Calculated properties

1. triclinic intermetallic WMo₄Ni [P1̄]: EAM (force field) bulk modulus B0 227 GPa
2. monoclinic Ti₃GeO₈ [P2], phosphorus at the oxygen position (site 4 of 4), 1 in 32: r²SCAN lattice parameter a 4.502 Å, unit-cell edge length b 5.581 Å, c-axis length 4.928 Å, doped-site bond distance d_avg, averaged over the 3 nearest neighbours 2.108 Å, volume change per atom 3.638 %
3. monoclinic platinum zinc silicide (Pt₂ZnSi₂) [C2/m], (110)-oriented surface, 8.2 Å film: N12 WF 4.58 eV
4. Au8AgIn2 [Immm], (001) surface, 5.9 Å film: HSE06 (remark: doubtful) electronic density of states near the Fermi level (within about 0.2 eV) 0.205 states/eV per atom
5. orthorhombic indium tantalum vanadium oxide (In₆TaVO₈) [Pmm2]: vdW-DF-C09 E_f -1.71 eV atom⁻¹
6. BaSrCa2Sb2O [Imm2]: HSE06 E_f -1.71 eV atom⁻¹
7. PbTe2 [Pnnm], (010) surface, 11.8 Å film: HSE06 computed smallest direct gap 0.380 eV
8. intermetallic TiNbVIr, (110) surface slab, about 13 Å thick, with Co for the outermost Ir: HSE06 computed energy gap 0.00 eV
9. ZrGeO4 [I41/a], Si substituting for Ge, 10% Si: r2SCANh computed width of the largest electronic gap close to EF 5.495 eV, computed HOMO-LUMO gap 5.495 eV
10. η-TiNi₃ [P6₃/mmc], (0001)-oriented surface, 14.4 Å film: LDA (remark: doubtful: it includes the strain energy of another functional's geometry) specific surface energy 2.66 J m⁻²
11. monoclinic Ga₄Se₃S [C2/m], two-dimensional structure, 1 layer: r2SCAN+rVV10 (remark: doubtful) electron affinity (EA) 3.58 eV
12. orthorhombic barium silver gold antimonide (Ba₂AgAu₄Sb₃) [C222]: GGA-PBEsol electronic density of states near the Fermi level (within about 0.4 eV) 0.314 states/eV per atom
13. orthorhombic aluminum vanadate [Cmcm], (110)-oriented surface, 9.1 Å film: PET-MAD-S 1.6 (machine-learned potential) specific surface energy 1.47 J m⁻²
14. cubic intermetallic Y₃UBi₄ [Pm3̄m]: LDA average volume per atom 29.5 Å³ per atom
15. orthorhombic intermetallic Mg₄TiIn [Amm2]: r²SCAN E_f 0.04 eV atom⁻¹
16. wurtz-stannite Ag₂CdGeS₄, molybdenum at the silver position, 1 in 8: HSE06 computed width of the largest electronic gap close to EF 0.942 eV, computed HOMO-LUMO gap 0.942 eV, net spin magnetisation per cell 1 μ_B, largest on-site spin moment 0.587 μ_B [observed: undoped Ag2CdGeS4 (Pna21): optical gap 2.32 eV (at an unstated temperature, by diffuse reflectance spectroscopy)]